Calculations on Zr substituting for Ti in CdTiO3 (Pmc21) (1 in 8) with HSE06 yield a theoretical widest gap near the Fermi level of 3.954 eV and a theoretical gap between filled and empty levels of 3.954 eV. Experimentally, undoped CdTiO3 (Pnma) has a band gap of 2.8 eV (powder, diffuse reflectance). With BEEF-vdW, we obtain for W4Mo3 (C2/m) a density of states within about 0.2 eV of the Fermi level of 0.523 states/eV per atom. Calculations on Ga substituting for In (site 2 of 3) in In5Se6 (C2/m) (1 in 15) with r2SCAN yield a density of states within about 0.4 eV of the Fermi level of 0.233 states/eV per atom. With GFN1-xTB (tight binding), we obtain for Cl substituting for Ge (site 2 of 2) in 4H-Ge (P63/mmc) (1 in 72) a theoretical gap between filled and empty levels of 0.000 eV.